Relaxed structures from a DFT study of interstitial Pd in Si2CN4 (Aea2)

They can include metastable forms and reference structures, such as a clean host or a free molecule. Learned potentials proposed many of the starting structures, and made any amorphous part.

A periodic cell (C12N48PdSi24), relaxed in DD-RSH-CAM with forces of up to 0.31 eV/Å left:
85
Lattice="10.9346 0 0 5.4673 -6.963 -7.2743 5.4673 6.963 -7.2743" pbc="T T T"
C 10.84 0.048 -14.423
C 16.408 -0.021 -14.337
Pd 12.294 -1.28 -12.941
N 19.335 -1.186 -11.9
C 13.629 0.002 -11.929
C 19.147 -0.009 -11.915
N 18.962 1.169 -11.89
N 13.999 -1.163 -11.758
N 13.631 1.211 -11.805
Si 13.144 -4.161 -9.678
Si 7.677 -4.145 -9.691
Si 10.413 -2.832 -9.686
Si 15.874 -2.817 -9.702
Si 11.467 2.8 -9.695
Si 16.939 2.803 -9.69
Si 8.738 4.142 -9.688
Si 14.194 4.143 -9.701
N 10.754 -1.192 -9.467
N 16.185 -1.172 -9.498
C 10.939 -0.015 -9.486
C 16.4 -0.001 -9.494
N 11.123 1.162 -9.461
N 16.62 1.169 -9.444
N 11.641 -3.772 -8.924
N 17.123 -3.717 -8.937
N 8.914 -3.218 -8.928
N 14.382 -3.223 -8.928
N 7.506 3.2 -8.931
N 12.971 3.193 -8.94
N 10.241 3.748 -8.934
N 15.699 3.746 -8.945
Si 11.473 -4.167 -7.26
Si 5.98 -4.112 -7.284
Si 8.732 -2.841 -7.262
Si 14.196 -2.821 -7.266
Si 7.676 2.802 -7.269
Si 13.143 2.806 -7.274
Si 10.415 4.125 -7.266
Si 15.846 4.131 -7.289
N 5.483 -5.734 -7.2
N 13.823 -1.188 -7.056
C 8.177 -0.024 -7.064
C 13.664 -0.008 -7.079
N 7.966 1.151 -7.053
N 13.504 1.173 -7.058
N 16.13 5.815 -7.093
N 11.142 -5.81 -7.048
N 8.384 -1.198 -7.035
N 10.74 5.767 -7.039
N 7.497 -3.804 -6.517
N 12.977 -3.774 -6.503
N 10.236 -3.227 -6.508
N 15.707 -3.169 -6.502
N 6.165 3.217 -6.516
N 11.647 3.186 -6.509
N 8.925 3.716 -6.502
N 14.369 3.749 -6.505
Si 7.685 -4.166 -4.837
Si 13.141 -4.155 -4.836
Si 4.943 -2.818 -4.829
Si 10.406 -2.829 -4.844
Si 6.007 2.814 -4.841
Si 11.478 2.797 -4.842
Si 8.742 4.129 -4.834
Si 14.205 4.135 -4.836
C 10.964 -0.021 -4.653
N 5.654 1.171 -4.671
N 5.3 -1.185 -4.575
N 10.776 -1.196 -4.632
C 5.478 -0.007 -4.643
N 11.157 1.155 -4.633
N 6.168 -3.786 -4.09
N 11.633 -3.777 -4.081
N 3.434 -3.205 -4.081
N 8.889 -3.163 -4.098
N 7.515 3.169 -4.073
N 12.98 3.19 -4.086
N 4.772 3.742 -4.079
N 10.244 3.722 -4.082
N 2.929 -1.179 -2.193
N 8.404 -1.186 -2.16
C 2.727 -0.004 -2.212
C 8.201 -0.012 -2.196
N 2.521 1.17 -2.189
N 8 1.161 -2.185

A periodic cell (C12N48PdSi24, charge -2), relaxed in DD-RSH-CAM with forces of up to 0.17 eV/Å left:
85
Lattice="10.9346 0 0 5.4673 -6.963 -7.2743 5.4673 6.963 -7.2743" pbc="T T T"
C 16.423 -0.001 -14.355
C 10.905 0.019 -14.336
N 19.27 -1.17 -11.904
N 13.95 -1.118 -11.906
C 13.658 0.038 -11.923
C 19.114 0.012 -11.93
N 13.366 1.193 -11.901
N 18.962 1.194 -11.914
Si 13.141 -4.192 -9.71
Si 7.662 -4.141 -9.685
Si 10.388 -2.81 -9.678
Si 15.856 -2.837 -9.701
Si 16.906 2.809 -9.68
Si 11.457 2.851 -9.692
Si 8.691 4.134 -9.665
Si 14.189 4.234 -9.709
N 10.749 -1.16 -9.493
N 16.213 -1.194 -9.489
C 10.925 0.019 -9.509
C 16.39 -0.016 -9.484
N 11.112 1.198 -9.503
N 16.556 1.164 -9.446
N 11.624 -3.763 -8.94
N 17.085 -3.771 -8.926
N 8.888 -3.193 -8.923
N 14.354 -3.2 -8.936
N 7.489 3.151 -8.909
N 12.955 3.24 -8.945
N 10.21 3.766 -8.927
N 15.687 3.762 -8.927
Si 5.98 -4.124 -7.255
Si 11.451 -4.136 -7.269
Si 14.174 -2.806 -7.279
Si 13.117 2.841 -7.284
Si 10.395 4.148 -7.258
Si 15.843 4.161 -7.272
Si 8.721 -2.75 -7.243
Si 7.665 2.757 -7.217
N 11.149 -5.79 -7.052
N 13.841 -1.161 -7.075
N 8.378 -1.139 -7.107
C 13.658 0.017 -7.103
N 13.498 1.197 -7.116
N 10.751 5.788 -7.058
N 5.62 -5.765 -7.029
N 16.205 5.803 -7.034
N 8.011 1.184 -6.808
N 7.479 -3.738 -6.508
N 12.955 -3.744 -6.502
N 10.221 -3.22 -6.508
N 15.678 -3.175 -6.502
C 8.301 -0.029 -6.545
N 6.137 3.22 -6.513
N 11.617 3.195 -6.509
N 8.879 3.801 -6.516
N 14.344 3.77 -6.499
Si 7.654 -4.102 -4.84
Si 13.11 -4.127 -4.833
Si 4.9 -2.778 -4.835
Si 10.408 -2.757 -4.84
Si 11.432 2.714 -4.839
Si 5.97 2.877 -4.844
Si 14.152 4.147 -4.833
Si 8.729 4.181 -4.846
N 11.226 1.1 -4.66
N 10.896 -1.196 -4.65
N 5.177 -1.117 -4.635
C 10.542 0.02 -4.649
C 5.416 0.051 -4.635
Pd 8.577 0.645 -4.639
N 5.641 1.223 -4.597
N 11.611 -3.79 -4.073
N 6.146 -3.699 -4.081
N 3.408 -3.189 -4.067
N 8.896 -3.21 -4.089
N 12.937 3.204 -4.074
N 7.449 3.318 -4.081
N 10.216 3.743 -4.089
N 4.728 3.791 -4.078
C 8.343 -0.017 -2.738
N 8.055 1.174 -2.339
N 2.867 -1.189 -2.153
C 2.7 -0.007 -2.198
N 2.552 1.176 -2.18
N 8.403 -1.13 -2.142

A periodic cell (C12N48PdSi24, charge -3, net moment 1 μB), relaxed in DD-RSH-CAM with forces of up to 0.20 eV/Å left:
85
Lattice="10.9346 0 0 5.4673 -6.963 -7.2743 5.4673 6.963 -7.2743" pbc="T T T"
C 16.434 -0.016 -14.38
C 11.088 -0.034 -13.985
Pd 11.347 -0.389 -11.954
N 19.379 -1.183 -11.913
N 14.051 -1.07 -11.921
C 13.291 -0.013 -11.916
C 19.144 -0.013 -11.927
N 13.716 1.205 -11.911
N 18.899 1.153 -11.902
C 11.094 -0.052 -9.897
Si 7.68 -4.137 -9.685
Si 13.144 -4.131 -9.71
Si 15.883 -2.829 -9.695
Si 10.435 -2.748 -9.682
Si 11.476 2.692 -9.713
Si 16.929 2.818 -9.682
Si 8.76 4.123 -9.691
Si 14.194 4.139 -9.699
N 16.229 -1.182 -9.457
C 16.417 -0.007 -9.493
N 16.636 1.166 -9.459
N 11.161 1.116 -9.355
N 10.729 -1.167 -9.338
N 10.255 3.727 -8.954
N 11.642 -3.785 -8.939
N 17.122 -3.747 -8.935
N 8.919 -3.217 -8.934
N 14.38 -3.211 -8.93
N 7.506 3.21 -8.935
N 12.971 3.201 -8.936
N 15.696 3.743 -8.938
Si 6.013 -4.23 -7.258
Si 11.469 -4.153 -7.278
Si 8.734 -2.816 -7.273
Si 14.218 -2.838 -7.264
Si 7.684 2.842 -7.258
Si 13.141 2.801 -7.284
Si 10.413 4.124 -7.294
Si 15.873 4.219 -7.269
N 5.641 -5.819 -7.195
N 16.074 5.837 -7.198
N 11.148 -5.8 -7.059
C 8.214 0.013 -7.074
C 13.668 -0.019 -7.067
N 8.013 1.19 -7.056
N 10.815 5.768 -7.142
N 8.391 -1.164 -7.034
N 13.865 -1.195 -7.036
N 13.493 1.158 -7.033
N 12.974 -3.772 -6.505
N 7.51 -3.738 -6.514
N 10.245 -3.211 -6.511
N 15.715 -3.215 -6.516
N 6.173 3.214 -6.517
N 11.644 3.2 -6.508
N 14.372 3.722 -6.508
N 8.919 3.776 -6.511
Si 7.704 -4.222 -4.851
Si 4.963 -2.849 -4.85
Si 14.218 4.115 -4.853
Si 13.137 -4.155 -4.84
Si 10.395 -2.831 -4.843
Si 6.022 2.837 -4.849
Si 11.457 2.829 -4.841
Si 8.726 4.282 -4.839
C 5.489 -0.007 -4.668
C 10.961 -0.006 -4.662
N 5.727 1.163 -4.657
N 5.245 -1.175 -4.643
N 10.792 -1.186 -4.648
N 11.139 1.173 -4.635
N 6.185 -3.762 -4.094
N 11.639 -3.76 -4.079
N 3.44 -3.221 -4.089
N 8.894 -3.159 -4.095
N 7.514 3.228 -4.094
N 12.967 3.21 -4.085
N 4.761 3.715 -4.078
N 10.232 3.749 -4.081
C 2.753 -0.009 -2.251
N 2.567 1.168 -2.262
N 2.957 -1.185 -2.226
N 8.348 -1.178 -2.226
C 8.201 0.003 -2.246
N 8.029 1.184 -2.249

A periodic cell (C12N48PdSi24, charge -4), relaxed in DD-RSH-CAM:
85
Lattice="10.9346 0 0 5.4673 -6.963 -7.2743 5.4673 6.963 -7.2743" pbc="T T T"
C 10.909 -0.001 -14.362
C 16.221 0.048 -13.964
N 13.58 -1.215 -11.89
N 19.374 -1.175 -11.9
C 14.06 -0.006 -11.925
C 19.136 -0.006 -11.926
Pd 16.018 0.165 -11.949
N 13.305 1.06 -11.91
N 18.914 1.165 -11.914
C 16.253 0.051 -9.901
Si 7.643 -4.138 -9.684
Si 13.152 -4.138 -9.699
Si 10.412 -2.829 -9.678
Si 15.874 -2.67 -9.685
Si 16.901 2.699 -9.653
Si 11.457 2.821 -9.687
Si 8.723 4.116 -9.679
Si 14.202 4.127 -9.701
N 10.672 -1.168 -9.476
C 10.917 -0.001 -9.497
N 11.126 1.17 -9.448
N 16.203 -1.118 -9.275
N 16.621 1.141 -9.239
N 17.087 -3.752 -8.944
N 11.661 -3.72 -8.939
N 8.902 -3.226 -8.928
N 14.373 -3.215 -8.923
N 7.489 3.205 -8.92
N 12.963 3.201 -8.926
N 10.212 3.721 -8.933
N 15.701 3.782 -8.932
N 11.248 -5.877 -7.34
Si 11.457 -4.272 -7.283
Si 5.993 -4.135 -7.285
Si 14.192 -2.821 -7.274
Si 7.681 2.808 -7.262
Si 13.115 2.824 -7.258
Si 15.873 4.133 -7.272
Si 10.405 4.259 -7.26
N 10.803 5.824 -7.258
Si 8.729 -2.855 -7.248
N 5.6 -5.785 -7.121
C 8.197 -0.023 -7.063
C 13.663 0 -7.061
N 8.394 -1.201 -7.047
N 13.824 -1.179 -7.006
N 8.033 1.156 -7.015
N 13.469 1.177 -7.044
N 16.186 5.785 -7.044
N 7.487 -3.786 -6.506
N 12.963 -3.749 -6.504
N 10.236 -3.23 -6.511
N 15.692 -3.221 -6.496
N 6.165 3.201 -6.499
N 11.623 3.2 -6.507
N 8.902 3.735 -6.508
N 14.368 3.748 -6.499
Si 7.687 -4.301 -4.833
Si 13.111 -4.135 -4.849
Si 10.393 -2.861 -4.842
Si 4.945 -2.849 -4.833
Si 6.013 2.819 -4.835
Si 11.428 2.846 -4.84
Si 14.2 4.136 -4.836
Si 8.699 4.226 -4.847
N 10.7 -1.18 -4.656
C 5.443 -0.01 -4.66
C 10.924 -0.007 -4.661
N 5.26 -1.188 -4.638
N 5.616 1.17 -4.643
N 11.154 1.165 -4.63
N 6.175 -3.765 -4.074
N 11.643 -3.742 -4.058
N 3.434 -3.227 -4.081
N 8.892 -3.233 -4.087
N 7.512 3.148 -4.097
N 12.959 3.21 -4.083
N 4.762 3.743 -4.074
N 10.215 3.763 -4.076
N 2.9 -1.185 -2.269
C 2.72 -0.008 -2.253
N 8.065 1.174 -2.258
N 8.384 -1.188 -2.234
C 8.206 -0.007 -2.249
N 2.512 1.168 -2.233

A periodic cell (C12N48PdSi24, charge -1, net moment 1 μB), relaxed in HSE06 with forces of up to 0.15 eV/Å left:
85
Lattice="10.9346 0 0 5.4673 -6.963 -7.2743 5.4673 6.963 -7.2743" pbc="T T T"
C 10.932 0.002 -14.311
C 16.367 0.036 -14.322
N 13.822 -1.163 -11.865
N 19.296 -1.178 -11.883
C 13.66 0.026 -11.896
C 19.124 0.008 -11.917
N 13.494 1.213 -11.878
N 18.956 1.194 -11.894
Si 7.645 -4.151 -9.715
Si 13.127 -4.188 -9.681
Si 10.388 -2.809 -9.705
Si 15.85 -2.825 -9.704
Si 11.463 2.846 -9.697
Si 16.911 2.817 -9.697
Si 8.712 4.144 -9.696
Si 14.189 4.236 -9.702
N 10.716 -1.162 -9.475
C 10.904 0.023 -9.491
C 16.396 -0.006 -9.461
N 11.084 1.208 -9.463
N 16.226 -1.192 -9.45
N 16.573 1.179 -9.417
N 8.879 -3.206 -8.962
N 14.34 -3.172 -8.952
N 12.974 3.21 -8.965
N 17.076 -3.779 -8.946
N 11.611 -3.741 -8.946
N 7.505 3.162 -8.943
N 10.23 3.798 -8.948
N 15.702 3.781 -8.949
Si 5.979 -4.14 -7.272
Si 11.442 -4.115 -7.278
Si 8.719 -2.825 -7.294
Si 14.176 -2.803 -7.284
Si 7.663 2.831 -7.262
Si 13.122 2.843 -7.293
Si 10.399 4.174 -7.273
Si 15.855 4.155 -7.284
N 8.297 -1.178 -7.189
C 8.183 0.005 -7.073
C 13.66 0.02 -7.071
N 13.494 1.206 -7.071
N 5.634 -5.773 -7.011
N 11.043 -5.738 -7.002
N 13.842 -1.165 -7.037
N 5.315 5.777 -6.998
N 10.731 5.811 -7.029
N 8.062 1.202 -6.927
N 7.491 -3.757 -6.524
N 12.954 -3.753 -6.519
N 15.688 -3.179 -6.523
N 10.223 -3.145 -6.528
N 6.144 3.186 -6.527
N 11.617 3.212 -6.53
N 8.877 3.809 -6.524
N 14.351 3.783 -6.524
Si 13.105 -4.136 -4.852
Si 4.909 -2.816 -4.85
Si 5.982 2.838 -4.85
Si 11.436 2.773 -4.86
Si 14.172 4.148 -4.856
Si 7.67 -4.108 -4.844
Si 10.408 -2.755 -4.839
Si 8.718 4.163 -4.841
N 11.196 1.15 -4.668
N 5.239 -1.172 -4.606
N 10.945 -1.196 -4.607
C 5.438 0.009 -4.627
C 10.623 0.026 -4.582
N 5.64 1.193 -4.607
Pd 8.669 0.569 -4.435
N 6.144 -3.757 -4.102
N 11.593 -3.809 -4.099
N 3.404 -3.189 -4.093
N 8.878 -3.142 -4.106
N 7.489 3.202 -4.096
N 12.951 3.199 -4.103
N 4.756 3.79 -4.105
N 10.23 3.792 -4.105
C 8.306 0.04 -2.507
N 2.869 -1.194 -2.163
C 2.697 -0.008 -2.207
N 2.536 1.179 -2.185
N 8.389 -1.141 -2.056
N 7.945 1.175 -2.034

A periodic cell (C12N48PdSi24), relaxed in HSE06 with forces of up to 0.10 eV/Å left:
85
Lattice="10.9346 0 0 5.4673 -6.963 -7.2743 5.4673 6.963 -7.2743" pbc="T T T"
C 10.93 0.01 -14.337
C 16.365 0.031 -14.316
N 13.821 -1.184 -11.947
N 19.334 -1.16 -11.883
C 13.679 0.005 -11.9
C 19.171 0.026 -11.906
N 19.012 1.213 -11.88
N 13.535 1.193 -11.808
Si 7.672 -4.148 -9.716
Si 13.152 -4.131 -9.692
Si 10.413 -2.82 -9.702
Si 15.881 -2.798 -9.694
Si 11.475 2.817 -9.701
Si 16.927 2.823 -9.72
Si 8.741 4.159 -9.703
Si 14.202 4.165 -9.707
C 10.928 0.003 -9.461
C 16.4 0.018 -9.451
N 10.746 -1.182 -9.434
N 16.225 -1.166 -9.44
N 11.102 1.189 -9.436
N 16.575 1.203 -9.406
N 8.918 -3.237 -8.955
N 7.51 3.193 -8.97
N 12.988 3.19 -8.956
N 10.254 3.784 -8.953
N 15.718 3.795 -8.962
N 11.64 -3.766 -8.947
N 17.107 -3.755 -8.946
N 14.369 -3.165 -8.944
Si 5.995 -4.142 -7.277
Si 11.464 -4.115 -7.271
Si 8.714 -2.861 -7.295
Si 14.208 -2.793 -7.271
Si 7.644 2.821 -7.307
Si 13.155 2.843 -7.278
Si 10.412 4.163 -7.284
Si 15.882 4.161 -7.289
N 8.149 -1.26 -7.204
C 8.101 -0.068 -7.131
N 7.938 1.141 -7.075
N 5.578 -5.761 -7.038
N 11.086 -5.747 -7.007
N 13.851 -1.161 -7.023
C 13.676 0.025 -7.04
N 13.502 1.211 -7.01
N 5.345 5.781 -7.036
N 10.7 5.81 -7.028
N 7.521 -3.834 -6.521
N 12.98 -3.753 -6.526
N 15.724 -3.161 -6.523
N 10.242 -3.125 -6.535
N 6.16 3.191 -6.528
N 11.657 3.242 -6.521
N 8.899 3.734 -6.532
N 14.377 3.805 -6.53
Pd 9.557 1.253 -5.685
Si 13.142 -4.129 -4.855
Si 8.742 4.144 -4.854
Si 14.216 4.171 -4.855
Si 7.684 -4.149 -4.838
Si 4.946 -2.807 -4.847
Si 10.421 -2.781 -4.847
Si 6.005 2.829 -4.85
Si 11.482 2.834 -4.846
C 10.859 -0.002 -4.664
N 5.331 -1.18 -4.583
C 5.483 0.009 -4.616
N 5.639 1.198 -4.6
N 10.941 -1.216 -4.497
N 11.23 1.179 -4.465
N 6.162 -3.783 -4.102
N 11.61 -3.819 -4.124
N 3.425 -3.158 -4.103
N 8.892 -3.146 -4.111
N 7.515 3.199 -4.093
N 12.993 3.224 -4.102
N 4.793 3.798 -4.106
N 10.262 3.818 -4.097
N 8.356 -1.174 -2.156
C 2.725 -0.004 -2.2
C 8.207 0.015 -2.187
N 2.529 1.177 -2.209
N 8.053 1.203 -2.162
N 2.925 -1.184 -2.132

A periodic cell (C12N48PdSi24, charge -1, net moment 1 μB), relaxed in DD-RSH-CAM with forces of up to 0.18 eV/Å left:
85
Lattice="10.9346 0 0 5.4673 -6.963 -7.2743 5.4673 6.963 -7.2743" pbc="T T T"
C 10.929 0.004 -14.332
C 16.374 0.029 -14.343
N 13.855 -1.151 -11.892
N 19.315 -1.168 -11.902
C 13.656 0.024 -11.918
C 19.122 0.008 -11.931
N 13.452 1.198 -11.904
N 18.932 1.184 -11.913
Si 7.644 -4.151 -9.703
Si 13.131 -4.183 -9.671
Si 10.386 -2.808 -9.692
Si 15.852 -2.822 -9.692
Si 11.463 2.844 -9.688
Si 16.909 2.817 -9.689
Si 8.712 4.142 -9.683
Si 14.189 4.233 -9.692
N 10.701 -1.154 -9.497
N 16.205 -1.18 -9.472
C 10.909 0.02 -9.509
C 16.396 -0.004 -9.48
N 11.11 1.196 -9.487
N 16.593 1.171 -9.443
N 17.084 -3.759 -8.927
N 11.62 -3.727 -8.931
N 8.886 -3.222 -8.94
N 14.35 -3.184 -8.93
N 7.49 3.184 -8.923
N 12.963 3.228 -8.946
N 10.22 3.774 -8.929
N 15.693 3.762 -8.929
Si 5.979 -4.14 -7.26
Si 11.445 -4.121 -7.267
Si 8.717 -2.826 -7.279
Si 14.175 -2.8 -7.268
Si 7.664 2.835 -7.251
Si 13.122 2.841 -7.281
Si 10.397 4.171 -7.262
Si 15.851 4.156 -7.271
N 8.334 -1.167 -7.194
N 13.862 -1.155 -7.054
C 8.188 0.007 -7.085
C 13.658 0.02 -7.083
N 13.472 1.196 -7.089
N 10.712 5.816 -7.055
N 5.656 -5.782 -7.036
N 11.077 -5.755 -7.028
N 5.288 5.789 -7.023
N 8.039 1.193 -6.944
N 7.48 -3.739 -6.501
N 12.945 -3.735 -6.501
N 10.212 -3.177 -6.509
N 15.679 -3.198 -6.506
N 6.154 3.211 -6.507
N 11.625 3.229 -6.513
N 8.888 3.789 -6.499
N 14.356 3.763 -6.503
Si 11.438 2.771 -4.85
Si 7.663 -4.112 -4.829
Si 13.105 -4.136 -4.839
Si 4.907 -2.813 -4.84
Si 10.402 -2.757 -4.83
Si 5.984 2.837 -4.838
Si 14.174 4.148 -4.841
Si 8.724 4.165 -4.826
N 11.203 1.145 -4.686
N 5.219 -1.16 -4.629
N 10.894 -1.186 -4.633
C 5.447 0.009 -4.643
C 10.619 0.035 -4.601
N 5.681 1.18 -4.627
Pd 8.669 0.588 -4.45
N 11.603 -3.781 -4.081
N 6.148 -3.736 -4.084
N 3.413 -3.208 -4.074
N 8.886 -3.175 -4.086
N 7.48 3.229 -4.078
N 12.943 3.217 -4.084
N 4.747 3.763 -4.083
N 10.224 3.77 -4.083
C 8.306 0.043 -2.52
N 2.894 -1.183 -2.186
C 2.7 -0.007 -2.224
N 2.516 1.17 -2.207
N 8.405 -1.135 -2.088
N 7.94 1.174 -2.07

A periodic cell (C12N48PdSi24, charge +1, net moment 1 μB), relaxed in DD-RSH-CAM:
85
Lattice="10.9346 0 0 5.4673 -6.963 -7.2743 5.4673 6.963 -7.2743" pbc="T T T"
C 10.973 -0.006 -14.401
C 16.358 0.005 -14.318
Pd 11.158 -1.072 -11.999
N 13.561 -1.209 -11.936
N 19.619 -1.139 -11.901
C 13.62 0.002 -11.95
C 19.203 -0.001 -11.919
N 18.856 1.131 -11.9
N 13.611 1.187 -11.923
Si 13.129 -4.163 -9.671
Si 7.647 -4.118 -9.701
Si 10.395 -2.887 -9.685
Si 15.835 -2.773 -9.691
N 10.841 -1.214 -9.699
Si 11.451 2.798 -9.661
Si 16.916 2.847 -9.686
Si 8.72 4.158 -9.695
Si 14.172 4.152 -9.673
N 16.14 -1.129 -9.484
C 10.964 -0.025 -9.513
C 16.363 0.042 -9.488
N 16.582 1.212 -9.457
N 11.107 1.144 -9.366
N 11.625 -3.78 -8.907
N 17.086 -3.705 -8.945
N 8.889 -3.19 -8.925
N 14.343 -3.19 -8.927
N 7.48 3.238 -8.928
N 12.959 3.175 -8.925
N 10.22 3.758 -8.93
N 15.688 3.791 -8.927
Si 5.988 -4.123 -7.295
Si 8.711 -2.814 -7.255
Si 14.181 -2.825 -7.252
Si 7.656 2.81 -7.276
Si 13.117 2.804 -7.252
Si 15.867 4.119 -7.26
Si 10.378 4.152 -7.261
N 5.656 -5.802 -7.217
Si 11.443 -4.152 -7.239
C 8.193 -0.001 -7.085
N 8.031 1.178 -7.093
N 11.083 -5.783 -7.012
N 8.36 -1.181 -7.044
N 13.866 -1.182 -7.01
C 13.662 -0.007 -7.029
N 13.456 1.168 -7.008
N 10.692 5.793 -7.025
N 5.377 5.761 -6.944
N 7.482 -3.774 -6.504
N 12.952 -3.772 -6.496
N 15.679 -3.255 -6.497
N 10.217 -3.184 -6.5
N 6.144 3.153 -6.502
N 11.612 3.214 -6.506
N 8.871 3.759 -6.506
N 14.354 3.766 -6.51
Si 13.101 -4.154 -4.833
Si 7.68 -4.141 -4.835
Si 4.927 -2.896 -4.829
Si 10.386 -2.779 -4.835
Si 5.988 2.712 -4.842
Si 11.417 2.857 -4.838
Si 8.667 4.131 -4.845
Si 14.194 4.119 -4.843
N 5.697 1.072 -4.652
N 5.308 -1.276 -4.585
N 10.711 -1.135 -4.622
C 5.499 -0.102 -4.64
C 10.899 0.043 -4.624
N 11.086 1.221 -4.583
N 6.152 -3.867 -4.076
N 11.611 -3.736 -4.078
N 3.423 -3.259 -4.072
N 8.879 -3.172 -4.073
N 7.475 3.153 -4.073
N 12.916 3.276 -4.081
N 4.725 3.614 -4.061
N 10.187 3.827 -4.092
C 2.724 0.023 -2.265
N 2.933 -1.151 -2.248
C 8.181 -0.006 -2.173
N 2.512 1.199 -2.245
N 8.02 1.173 -2.155
N 8.345 -1.186 -2.138

A periodic cell (C12N48PdSi24, charge +1, atomic moments summing to 0.9 μB), relaxed in r2SCAN with forces of up to 0.11 eV/Å left:
85
Lattice="10.9346 0 0 5.4673 -6.963 -7.2743 5.4673 6.963 -7.2743" pbc="T T T"
C 10.997 -0.018 -14.411
C 16.33 0.017 -14.295
Pd 11.17 -1.063 -12
N 13.471 -1.224 -11.925
N 19.727 -1.122 -11.889
C 13.618 -0.003 -11.942
C 19.229 0.001 -11.897
N 18.803 1.123 -11.857
N 13.734 1.194 -11.903
N 11.612 2.991 -11.37
Si 13.135 -4.167 -9.679
Si 7.64 -4.086 -9.727
Si 10.399 -2.916 -9.704
Si 15.821 -2.741 -9.702
N 10.903 -1.254 -9.734
Si 11.451 2.753 -9.663
Si 16.906 2.883 -9.704
Si 8.731 4.165 -9.719
Si 14.151 4.153 -9.684
C 10.977 -0.055 -9.488
C 16.341 0.078 -9.455
N 16.143 -1.111 -9.432
N 16.531 1.266 -9.42
N 11.077 1.123 -9.259
N 17.073 -3.694 -8.977
N 7.483 3.246 -8.957
N 10.235 3.764 -8.957
N 15.693 3.857 -8.956
N 11.613 -3.823 -8.923
N 8.877 -3.15 -8.946
N 14.322 -3.148 -8.943
N 12.976 3.118 -8.943
N 5.641 -5.803 -7.303
Si 5.993 -4.133 -7.329
Si 8.702 -2.808 -7.264
Si 14.183 -2.832 -7.253
Si 7.653 2.813 -7.304
Si 13.115 2.8 -7.254
Si 15.871 4.119 -7.275
Si 10.371 4.152 -7.281
Si 11.43 -4.145 -7.243
C 8.178 -0.002 -7.075
N 8.091 1.198 -7.11
N 11.003 -5.75 -6.954
N 8.27 -1.203 -6.992
C 13.67 -0.009 -6.966
N 10.709 5.785 -7.017
N 13.859 -1.201 -6.944
N 13.482 1.184 -6.923
N 5.444 5.736 -6.914
N 7.497 -3.821 -6.531
N 12.958 -3.806 -6.516
N 15.693 -3.265 -6.516
N 10.23 -3.124 -6.523
N 6.126 3.103 -6.531
N 11.596 3.2 -6.528
N 8.849 3.791 -6.532
N 14.34 3.804 -6.537
Si 7.695 -4.168 -4.85
Si 5.993 2.67 -4.862
Si 8.648 4.136 -4.862
Si 14.214 4.126 -4.86
Si 13.085 -4.158 -4.843
Si 4.945 -2.949 -4.835
Si 10.371 -2.746 -4.846
Si 11.403 2.9 -4.847
N 5.725 1.028 -4.655
N 10.706 -1.109 -4.589
C 5.552 -0.164 -4.62
C 10.876 0.086 -4.584
N 5.399 -1.356 -4.528
N 11.042 1.281 -4.516
N 11.592 -3.725 -4.103
N 3.419 -3.264 -4.098
N 8.853 -3.138 -4.095
N 7.488 3.109 -4.096
N 12.909 3.323 -4.106
N 4.723 3.56 -4.075
N 10.185 3.902 -4.117
N 2.944 -1.145 -2.262
C 2.74 0.045 -2.29
N 2.538 1.237 -2.274
N 8.239 -1.213 -2.096
C 8.162 -0.01 -2.135
N 8.085 1.192 -2.098

A periodic cell (C12N48PdSi24, charge -1, atomic moments summing to 0.6 μB), relaxed in r2SCAN with forces of up to 0.11 eV/Å left:
85
Lattice="10.9346 0 0 5.4673 -6.963 -7.2743 5.4673 6.963 -7.2743" pbc="T T T"
C 16.391 -0.024 -14.347
C 11 0.023 -13.949
N 13.972 -1.117 -11.887
Pd 11.311 -0.52 -11.915
C 19.099 -0.056 -11.88
C 13.368 -0.008 -11.9
N 18.864 1.125 -11.881
N 13.634 1.225 -11.874
N 19.336 -1.24 -11.818
C 11.047 0.003 -9.899
Si 7.653 -4.153 -9.701
Si 13.128 -4.121 -9.714
Si 10.404 -2.82 -9.731
Si 15.86 -2.807 -9.706
Si 11.452 2.756 -9.714
Si 16.888 2.833 -9.681
Si 8.716 4.112 -9.709
Si 14.169 4.167 -9.694
N 10.832 -1.211 -9.589
C 16.353 0.021 -9.45
N 16.249 -1.18 -9.439
N 11.105 1.148 -9.375
N 16.468 1.222 -9.384
N 11.608 -3.799 -8.957
N 17.081 -3.769 -8.954
N 8.882 -3.18 -8.966
N 14.34 -3.158 -8.951
N 7.485 3.167 -8.953
N 12.965 3.174 -8.955
N 10.228 3.748 -8.967
N 15.701 3.851 -8.938
Si 5.982 -4.178 -7.282
Si 11.44 -4.165 -7.287
Si 8.717 -2.829 -7.288
Si 14.173 -2.838 -7.269
Si 7.657 2.812 -7.277
Si 13.11 2.798 -7.287
Si 10.383 4.12 -7.296
N 5.594 -5.808 -7.179
Si 15.86 4.171 -7.242
C 8.221 0 -7.051
N 10.803 5.741 -7.071
N 11.061 -5.789 -7.031
N 8.38 -1.194 -7.015
N 13.777 -1.22 -6.98
C 13.636 -0.022 -7.028
N 8.06 1.194 -7.022
N 13.504 1.176 -7.003
N 5.32 5.75 -6.801
N 7.492 -3.78 -6.534
N 12.956 -3.822 -6.528
N 10.227 -3.199 -6.529
N 15.688 -3.207 -6.53
N 6.129 3.135 -6.538
N 11.595 3.155 -6.53
N 8.864 3.798 -6.535
N 14.326 3.771 -6.537
Si 7.666 -4.167 -4.852
Si 13.088 -4.191 -4.851
Si 4.903 -2.864 -4.853
Si 10.377 -2.832 -4.853
Si 6.008 2.771 -4.86
Si 11.423 2.806 -4.854
Si 14.177 4.081 -4.857
Si 8.714 4.215 -4.857
N 5.179 -1.216 -4.581
N 10.816 -1.216 -4.609
C 5.478 -0.05 -4.618
C 10.919 -0.016 -4.628
N 5.782 1.116 -4.595
N 11.028 1.184 -4.587
N 6.138 -3.795 -4.112
N 11.583 -3.807 -4.092
N 3.391 -3.251 -4.104
N 8.856 -3.133 -4.101
N 12.944 3.146 -4.108
N 7.496 3.22 -4.109
N 4.731 3.647 -4.107
N 10.224 3.782 -4.102
N 2.877 -1.215 -2.197
C 2.72 -0.018 -2.212
C 8.187 0.022 -2.19
N 2.572 1.179 -2.179
N 8.064 1.22 -2.194
N 8.302 -1.178 -2.13
